formula & space group & system & expt. & functional & remark & ω_max(Γ) [cm⁻¹] \\
\hline
orthorhombic In5As3SO2 & Pmm2 & -1.6% uniaxial strain along [100] & - & r2SCAN & without LO-TO splitting & 511 \\
SnPbGe3Si3 & Pm & -0.8% biaxial strain in the (001) plane & - & PBEsol & without LO-TO splitting & 357 \\
orthorhombic ZrTiIr & Imma & - & - & PBEsol & without LO-TO splitting & 368 \\
monoclinic TaNb3B4 & Cm & - & - & r2SCAN & without LO-TO splitting & 632 \\
wurtzite aluminum arsenide & P63mc & - & AlAs (zinc blende, F-43m): highest zone-centre phonon = 363 cm⁻¹ (Raman) & PBEsol & without LO-TO splitting & 357 \\
Te2SeSO8 & Cm & +1% biaxial strain in the (010) plane & - & PBEsol & without LO-TO splitting & 940 \\
tetragonal Ta8AlGaGe2 & P422 & -1.2% biaxial strain in the (001) plane & - & PBEsol & without LO-TO splitting & 415 \\
orthorhombic RbKLiTiOF5 & Imm2 & - & - & HSE06 & without LO-TO splitting & 913 \\
rhombohedral Be4ZnSe5 & R3m & - & - & PET-OMat-S (machine-learned potential) & without LO-TO splitting & 556 \\
trigonal KNaAsH & P3m1 & - & - & vdW-DF2 & without LO-TO splitting & 1817 \\
TiTa2Si2 & P4/mbm & - & - & PBEsol & without LO-TO splitting & 497 \\
monoclinic Ru2Ni & C2/c & - & - & PET-OMat-S (machine-learned potential) & without LO-TO splitting & 257 \\
tetragonal Sn2GeSi & P-4m2 & - & - & PBEsol & without LO-TO splitting & 328 \\
monoclinic Zr4CN3 & P2/m & - & - & PBEsol & without LO-TO splitting & 690 \\
NbGe2 & I4/mmm & - & - & HSE06 & without LO-TO splitting & 222 \\
tetragonal GaAl4P2As3 & I-4m2 & -1.5% uniaxial strain along [110] & - & PBEsol & without LO-TO splitting & 432 \\
orthorhombic HfTi2C & Cmmm & - & - & PET-OMAD-S (machine-learned potential) & without LO-TO splitting & 658 \\
monoclinic Hg2Cd2Se3Te & Pm & +1.5% biaxial strain in the (100) plane & - & PET-OMAD-S+D3(BJ) (machine-learned potential) & without LO-TO splitting & 193 \\
HfPbO4 & Pmmm & - & - & r2SCAN & without LO-TO splitting & 736 \\
monoclinic Li2CdSnSe2Te2 & C2 & - & - & SevenNet-0 (machine-learned potential) & without LO-TO splitting & 311 \\
rhombohedral Ga3AlP2Sb2 & R3m & on the lattice of Ga3AlAs2Sb2 & - & r2SCAN & without LO-TO splitting & 404 \\
triclinic BaBO3 & P1 & at 3 GPa & - & r2SCAN & without LO-TO splitting & 1429 \\
cubic ScTiAl4 & F-43m & on the lattice of ScHfAl4 & - & r2SCAN & without LO-TO splitting & 496 \\
monoclinic silicon dioxide (SiO2) & P21/c & - & SiO2 (rutile (stishovite), P42/mnm): highest zone-centre phonon = 967 cm⁻¹ (Raman scattering) & PBEsol & without LO-TO splitting & 1190 \\